When L12 HfRh₃ (-3.6% equibiaxial strain in (001), other strain components zero) is calculated with PBEsol, the resistivity at 300 K is 8.1 μΩ cm.

When Ba in Im-3m is calculated with PBE+D3, the density of states within about 0.4 eV of the Fermi level is 1.388 states/eV per atom.

When Rb in I4/mmm is calculated with PBE (remark: doubtful: it includes the strain energy of another functional's geometry), the energy relative to the bcc structure is -0.41 meV/atom.

We ran LDA on B1 Ga1 P1 Sb1 in P3m1 and found that its hole mass (harmonic mean over directions) is 0.240 m_e.

When NbSiAs in P4/nmm (+2% biaxial strain in the (001) plane) is calculated with r2SCAN, the volume is 16.7 Å³/atom. In the lab, unstrained NbSiAs (P4/nmm) shows a volume of 16.04 Å³/atom (diffraction).

We ran r2SCAN on C15 TaV₂ and found that its volume is 14.9 Å³/atom. In experiments on TaV2 (Fd-3m), the volume is 15.29 Å³/atom (diffraction).

We ran MEAM (force field) on fcc iridium (P = 2.5 GPa) and found that its volume is 14.1 Å³/atom. Experimentally, Ir (Fm-3m) at ambient pressure has a volume of 14.15 Å³/atom (diffraction).

We ran PET-OMat-S (machine-learned potential) on O3 Te1 Zn4 in P4̄3m and found that its volume is 15.8 Å³/atom.

We ran PBEsol on B6 Mo1 V2 in R3̄m and found that its density of states within about 0.4 eV of the Fermi level is 0.437 states/eV per atom, its shear modulus (Hill average) is 219.9 GPa, its Young's modulus (Hill average) is 532.9 GPa, its highest zone-centre vibration of the computed cell is 931.4 cm⁻¹, its Poisson's ratio (Hill average) is 0.212 and its longitudinal speed of sound in a polycrystal is 9.976 km/s.

When B1 In1 N2 in P4̄m2 (-0.5% biaxial strain parallel to (001)) is calculated with PBEsol, the elastic constant C33 is 442.0 GPa, the elastic constant C44 is 119.4 GPa, the energy relative to the unstrained cell is 0.654 meV/atom, the mean in-plane stress, positive in tension is -1.859 GPa, the Poisson's ratio (Hill average) is 0.281 and the longitudinal speed of sound in a polycrystal is 7.638 km/s.

We ran PBEsol on anatase (titanium dioxide) and found that its bulk modulus is 190 GPa. Measurements on TiO2 (I41/amd) find a bulk modulus of 178 GPa (powder, high-pressure X-ray diffraction).

We ran LDA on SrMg2N2 in P-3m1 (-0.8% biaxial strain in the (0001) plane) and found that its volume is 13.7 Å³/atom.

When Ag2 Au1 In1 in P3m1 is calculated with r2SCAN, the formation energy is -0.01 eV/atom.

We ran PBEsol on Cu1 N1 Zn1 in F4̄3m and found that its density of states within about 0.2 eV of the Fermi level is 0.155 states/eV per atom and its mean Fermi velocity is 2.402 10⁵ m/s.

When GaBAs2 in P-4m2 (-2.4% biaxial strain in the (001) plane) is calculated with PBEsol, the volume is 17.3 Å³/atom.

We ran PBEsol on layered LiCoO2 in R-3m (at 5 GPa) and found that its change in volume is -2.970 %.